Simulation summary

compound & symmetry & method & formation enthalpy [eV atom⁻¹] & lab value \\
\hline
LiMgAs & F-43m & r2SCAN & -0.89 & - \\
Rb2SnTe5 & I4/mcm & r²SCAN+rVV10 & -0.66 & - \\
monoclinic Bi₅Ru₂O₁₂ (bismuth ruthenium oxide) & C2/m & r2SCAN & -1.23 & - \\
monoclinic Ba₂SrY₂Cu₂PtO₁₀ & C2/m & r²SCAN+U & -2.51 & - \\
L21 Ni₂MnIn & - & r2SCAN & -0.20 & formation enthalpy = -97.99 kJ/mol (298 K, direct reaction calorimetry) \\
tetragonal Ba₃SrMo₄O₁₆ (barium strontium molybdenum oxide) & P-4 & r²SCAN+U & -2.67 & - \\
HfNi2B2 & I4/mmm & r2SCAN & -0.68 & - \\
orthorhombic Ca-Ir-Sn compound CaIrSn & Pnma & r2SCAN & -0.64 & - \\